Calculated properties

- SmNi2P2 in Fmmm, +3% biaxial strain in the (001) plane: HSE06 magnetic moment per atom 0.00 Bohr magnetons per atom
- tetragonal TiAu₃In₂ in P4/mmm: PBEsol+SOC magnetic moment per atom 0.14 Bohr magnetons per atom
- rhombohedral NiSiO₃ in R3̄, cell parameters taken from NiGeO₃: HSE06 magnetic moment per atom 0.40 Bohr magnetons per atom
- YCo2P2 in I4/mmm: HSE06 magnetic moment per atom 0.36 Bohr magnetons per atom
- orthorhombic Co₂MnNiB₂ in Fmm2, [001]–[100] shear strain: +1.5%: HSE06 magnetic moment per atom 1.16 Bohr magnetons per atom
- trigonal TiV₂S₃Se₃ in P3m1: vdW-DF-cx magnetic moment per atom 0.19 Bohr magnetons per atom
- Ti2CrN in P-3m1: PBEsol+SOC magnetic moment per atom 0.00 Bohr magnetons per atom
- Co2MnAl in P4/mmm: optB88-vdW magnetic moment per atom 1.01 Bohr magnetons per atom; vs experiment: Co2MnAl (Fm-3m): saturation moment per atom 1.002 μB (polycrystal, 4.2 K, magnetisation at 70 kOe)
- tetragonal MgTaCo₂ in P4/mmm, (001) in-plane biaxial strain of +1.6%: r2SCAN+rVV10 magnetic moment per atom 0.33 Bohr magnetons per atom
- Co2GaGe in Fm-3m: revTPSS magnetic moment per atom 0.32 Bohr magnetons per atom
- orthorhombic CoPt₂ in Immm: HSE12s magnetic moment per atom 1.01 Bohr magnetons per atom
- trigonal Mn₂Al₂Ge in P3̄m1: PBEsol magnetic moment per atom 0.69 Bohr magnetons per atom
- orthorhombic Hf₂CrN₃ in Immm, (001) in-plane biaxial strain of +1.5%: OFR2 magnetic moment per atom 0.41 Bohr magnetons per atom
- O in P42/mnm, at 3 GPa: HSE06+D3 magnetic moment per atom 1.00 Bohr magnetons per atom
- orthorhombic MnAu₅ in Cmmm, cell parameters taken from MnPd₅: MVS magnetic moment per atom 0.74 Bohr magnetons per atom
- orthorhombic MnCu₅ in Cmmm: r2SCAN magnetic moment per atom 0.70 Bohr magnetons per atom
- Mg3Pt6CoNi2 in C2/m: HSE06 magnetic moment per atom 0.46 Bohr magnetons per atom
- tetragonal Fe₃Si in I4/mmm: LDA magnetic moment per atom 1.03 Bohr magnetons per atom; vs experiment: Fe3Si (DO3, Fm-3m): saturation moment per atom 1.2 μB (extrapolated to 0 K)
- tetragonal Mg₂YRu₂ in I4/mmm: r2SCAN+rVV10 magnetic moment per atom 0.40 Bohr magnetons per atom
- orthorhombic V₃SnO₈ in Immm: PBEsol magnetic moment per atom 0.25 Bohr magnetons per atom
- KCoO2 in P4/nmm, +1% biaxial strain in the (001) plane: LDA+U (remark: not the ground state) magnetic moment per atom 1.00 Bohr magnetons per atom
- AlB2-type MnB₂ in P6/mmm: HISS magnetic moment per atom 0.00 Bohr magnetons per atom; vs experiment: saturation moment per atom 0.0633 μB (AlB2 type)
- cubic CrPdFe₄ in F4̄3m: r2SCAN magnetic moment per atom 2.54 Bohr magnetons per atom
- tetragonal MnPt₈ in I4/mmm, [100]–[001] shear strain: +6.75%: PBEsol magnetic moment per atom 0.48 Bohr magnetons per atom